{"formula": "LaCuGe", "sg": "P-6m2", "xc": "PBEsol+SOC", "density of states within about 0.2 eV of the Fermi energy [states/eV per atom]": 0.645}
{"formula": "Al2InAs3", "sg": "Imm2, no. 44", "xc": "DFT-r2SCAN", "effective mass of electrons [m₀]": 0.10}
{"formula": "zinc telluride (ZnTe)", "case": "shear strain of +3.6% between the [110] and [001] directions", "xc": "MS-B86bl", "harmonic average of the effective mass of holes over crystal directions [m₀]": 0.209, "energy difference ΔE with respect to the unstrained lattice [meV/atom]": 3.893, "shear component of the stress tensor [GPa]": 1.092, "experimental value": "unstrained ZnTe (F-43m): hole mass 0.6 m_e (300 K)"}
{"formula": "Zr2CoGe2", "sg": "C2/m", "xc": "DFT-PBEsol", "enthalpy of formation [eV/atom]": -0.83}
{"formula": "SnNb5", "sg": "Cmmm, no. 65", "xc": "r²SCAN+SOC", "volume [Å3/atom]": 18.5}
{"formula": "Sn2S3Te", "sg": "P3m1, no. 156", "xc": "DFT (LDA)", "volume [Å3/atom]": 23.6}
{"formula": "CaMnCl6", "sg": "R-3", "xc": "TPSSh", "calculated band gap [eV]": 2.09}
{"formula": "HfAuZn4", "sg": "F-43m", "xc": "SG4", "volume [Å3/atom]": 15.4}
{"formula": "montroydite (HgO)", "sg": "Pnma", "case": "-2.4% uniaxial strain along [010]", "xc": "MS1", "harmonic average of the effective mass of holes over crystal directions [m₀]": 1.230, "optical transition energy (median) [eV]": 5.446}
{"formula": "MoZrTi2S8", "sg": "P2/m, no. 10", "xc": "DFT (LDA)", "remark": "doubtful: it includes the strain energy of another functional's geometry", "enthalpy of formation [eV/atom]": -1.39}
{"formula": "indium monosulfide (InS)", "sg": "Pnnm, no. 58", "case": "shear strain of +3% between the [010] and [001] directions", "xc": "DFT-PBEsol", "calculated band gap [eV]": 0.80, "experimental value": "unstrained InS (Pnnm): band gap 1.9 eV (single crystal, 300 K, optical measurements)"}
{"formula": "LuInO3", "sg": "R3c", "case": "on the lattice of LuBiO3", "xc": "MACE-MPA-0 (machine-learned potential)", "bulk modulus B_0 [GPa]": 72}
{"formula": "C6H14N4O4S2", "sg": "P-1, no. 2", "xc": "SevenNet-l3i5+D3(BJ) (machine-learned potential)", "remark": "doubtful: it relaxed to a cell whose proportions differ from the given one's by over 8%", "volume [Å3/atom]": 10.1, "experimental value": "volume 10.37 Å³/atom (100 K, diffraction)"}
{"formula": "Sn2Cd2S3Te", "sg": "P4mm", "xc": "DFT-HSE06", "calculated band gap [eV]": 0.00}
{"formula": "Mg2AgAu3Hg10", "sg": "Cm", "xc": "DFT-PBEsol", "density of states within about 0.4 eV of the Fermi energy [states/eV per atom]": 0.320}
{"formula": "Fe2Pb2NaN3", "sg": "C2/c, no. 15", "xc": "DFT-r2SCAN", "calculated band gap [eV]": 0.00}
{"formula": "CdCu2SiS4", "sg": "Ama2, no. 40", "xc": "PET-OMat-S (machine-learned potential)", "volume [Å3/atom]": 20.5, "experimental value": "CdCu2SiS4 (Pmn21): volume 19.24 Å³/atom (diffraction)"}
{"formula": "Ni2MnAs", "sg": "P4/mmm, no. 123", "case": "biaxially strained by -2.4% in the (001) plane, cell otherwise fixed", "xc": "DFT-PBEsol", "magnetic moment per atom [μ_B/atom]": 0.00}
{"formula": "NbW2Mo4", "sg": "C2/m", "xc": "r²SCAN+rVV10", "density of states within about 0.2 eV of the Fermi energy [states/eV per atom]": 0.449}
{"formula": "ZnPbMg2Te4", "sg": "Cm, no. 8", "xc": "MGGAC", "effective mass of electrons [m₀]": 0.37}
{"formula": "PdZrSc2", "sg": "P4/mmm, no. 123", "xc": "DFT-PBEsol", "density of states within about 0.2 eV of the Fermi energy [states/eV per atom]": 1.107, "Fermi-surface average of v_F [10⁵ m/s]": 3.028}
{"formula": "Pd2IrGe4", "sg": "P-1, no. 2", "case": "uniaxial strain ε = +2% along [001]", "xc": "PET-MAD-S 1.6 (machine-learned potential)", "volume [Å3/atom]": 17.0}
{"formula": "Zn2Ag2Sr3P4", "sg": "P-3m1, no. 164", "case": "biaxially strained by +2.4% in the (10-10) plane", "xc": "DFT-r2SCAN", "calculated band gap [eV]": 0.00}
{"formula": "Al3GaNb2", "sg": "R-3m, no. 166", "xc": "DFT-HSE06", "remark": "without LO-TO splitting", "highest optical phonon frequency at Γ [1/cm]": 539}